Crystal; Symmetry; Theory; Cell volume per atom [Å3/atom]; lab value
AlB2; P6/mmm; DFT (PBEsol); 8.5; -
inverse perovskite InLa3N; -; r2SCAN meta-GGA; 27.2; volume 26.96 Å³/atom (diffraction)